Simulation summary

Crystal	Space group	Method	Theoretical bandgap energy [eV]	lab value
cubic BN	F-43m	hybrid DFT (HSE06)	5.80	band gap = 6.2 eV (zinc blende, soft x-ray emission spectroscopy)